| compound | symmetry | system | method | remark | result | measured |
|---|---|---|---|---|---|---|
| In<sub>4</sub>AgNi | P4/mmm | - | GGA-PBEsol | - | average volume per atom 21.1 Å³/atom | - |
| Ta5Al | Cmmm | - | SevenNet-l3i5 (machine-learned potential) | doubtful: it relaxed to a cell whose proportions differ from the given one's by over 8% | lowest zone-center optical phonon frequency (negative if imaginary) 42.66 1/cm | - |
| LuBiO4 | C2/c | - | r²SCAN | - | mean Lu-site bond distance (CN = 8) 2.330 Å | - |
| chalcopyrite cadmium germanium phosphide | I-42d | (110) plane strained biaxially by -1% | HSE | - | average volume per atom 22.2 Å³/atom | unstrained CdGeP2 (I-42d): volume 22.15 Å³/atom (diffraction) |
| Mo<sub>2</sub>W<sub>3</sub>C<sub>5</sub> | P-6m2 | - | SevenNet-0 (machine-learned potential) | - | lowest zone-center optical phonon frequency (negative if imaginary) 64.59 1/cm | - |
| Al<sub>3</sub>Fe<sub>2</sub>Mn | P4/mmm | - | GGA-PBEsol | without LO-TO splitting | ω<sub>max</sub>(Γ) 354 1/cm | - |
| PdPtNi<sub>2</sub> | P4/mmm | - | HSE | - | speed of sound (shear waves, polycrystal) 2.040 km s⁻¹; Debye temperature from elastic wave velocities 286.8 K | - |
| HfPdGe | F-43m | on the lattice of TiPdGe | GW (G0W0@PBE) | - | calculated E<sub>g</sub> (direct) 2.126 eV | - |
| Bi<sub>2</sub>Mn<sub>2</sub>Eu | P-3m1 | - | HSE12s | not the ground state | average DOS within approximately ±0.2 eV of the Fermi level 0.019 states/eV per atom; Voigt–Reuss–Hill shear modulus 23.50 GPa; Hill Young's modulus E<sub>H</sub> 58.54 GPa; elastic stiffness coefficient c<sub>11</sub> 73.47 GPa; elastic stiffness coefficient c<sub>12</sub> 25.79 GPa; elastic stiffness coefficient c<sub>13</sub> 21.29 GPa | - |
| α-germanium monotelluride | - | strained +0.75% in shear between [0001] and [1-100] | HSE | doubtful: the differences between the cells may be largely numerical noise or rounding; without LO-TO splitting | ω<sub>max</sub>(Γ) 156 1/cm | unstrained GeTe (R3m): highest zone-centre phonon 123 cm⁻¹ (Raman) |
| TiNb<sub>2</sub>Mg | P4/mmm | - | GGA-PBEsol | - | calculated VBM–CBM gap 0.00 eV | - |
| RuPtNiSi3 | R3m | - | PET-OMat-S (machine-learned potential) | - | elastic stiffness coefficient c<sub>11</sub> 150.2 GPa; elastic stiffness coefficient c<sub>12</sub> 146.3 GPa; elastic stiffness coefficient c<sub>13</sub> 107.2 GPa; elastic stiffness coefficient c<sub>33</sub> 188.3 GPa; elastic stiffness coefficient c<sub>44</sub> 52.29 GPa | - |
| RbTlHfF6 | P312 | - | r²SCAN | doubtful: two programs disagree under PBEsol | c lattice constant 5.167 Å | - |
| In<sub>2</sub>Ag<sub>2</sub>Se<sub>3</sub>Te | C2 | - | r²SCAN | - | mean Ag-site bond distance (CN = 4) 2.695 Å | - |
| ScZr | Pmma | periodic 3/3 multilayer | r²SCAN | - | average DOS within approximately ±0.4 eV of the Fermi level 1.227 states/eV per atom | - |
| Al<sub>3</sub>Cu<sub>2</sub>Pd | P4/mmm | - | HSE | - | average volume per atom 13.6 Å³/atom | - |
| AuK<sub>5</sub>O<sub>2</sub>Te | P4/mmm | - | GGA-PBEsol | - | average volume per atom 29.1 Å³/atom | - |
| AlBP<sub>2</sub> | P3m1 | - | SCAN0 | - | calculated E<sub>g</sub> (direct) 3.041 eV | - |
| TaW2Ru | F-43m | - | PET-OMat-S (machine-learned potential) | - | K<sub>0</sub> 263 GPa | - |
| zincblende zinc sulphide | F-43m | strained +3% in shear between [110] and [001] | DFT-LDA | - | E(ε) − E(0) 2.474 meV/atom; shearing stress 1.426 GPa | - |
| AgLi<sub>3</sub>Ge<sub>2</sub>O<sub>6</sub> | P2<sub>1</sub> | - | HSE | - | calculated E<sub>g</sub> (direct) 3.070 eV | - |
| CuLa<sub>2</sub>Si | Amm2 | - | GGA-PBEsol | - | average volume per atom 24.1 Å³/atom | - |
| Rh<sub>6</sub>NbV | P4/mmm | - | GGA-PBEsol | - | ΔH<sub>f</sub> -0.46 eV atom⁻¹ | - |
| Al<sub>5</sub>Cu<sub>2</sub>Ru<sub>3</sub> | P4/mmm | - | r²SCAN | - | average volume per atom 13.2 Å³/atom | - |
| NiAs-type magnesium selenide | - | - | DFT-LDA | - | average volume per atom 19.7 Å³/atom | - |
| Ga<sub>3</sub>InP<sub>4</sub> | R3m | constrained to the InGa<sub>3</sub>As<sub>4</sub> lattice | DFT-LDA | - | calculated E<sub>g</sub> (direct) 0.300 eV | - |
| SrBa<sub>4</sub>O<sub>5</sub> | I4/m | - | GGA-PBEsol | - | lowest zone-center optical phonon frequency (negative if imaginary) 52.56 1/cm; average electronic part of the relative permittivity 4.226; direction-averaged n(0) 2.056; optical anisotropy Δn (n<sub>e</sub> − n<sub>o</sub>) 0.004 | - |
| BiCs<sub>2</sub>YSeS<sub>3</sub> | Pm | - | GGA-PBEsol | - | average volume per atom 29.7 Å³/atom | - |
| In<sub>3</sub>Cd<sub>2</sub>NaBa<sub>6</sub> | Immm | - | r2SCAN+SOC | - | calculated VBM–CBM gap 0.00 eV | - |
| BaHBrCl | Pm | (001) plane strained biaxially by +0.5% | r2SCAN+D4 | - | calculated VBM–CBM gap 5.61 eV | - |
| CuLa<sub>2</sub>LiO<sub>2</sub>Te<sub>2</sub> | P-4m2 | - | r2SCAN+D4 | without LO-TO splitting | ω<sub>max</sub>(Γ) 429 1/cm | - |
| AlGaMgSe<sub>2</sub>STe | P1 | - | DD-r2SCANH | - | calculated VBM–CBM gap 3.42 eV | - |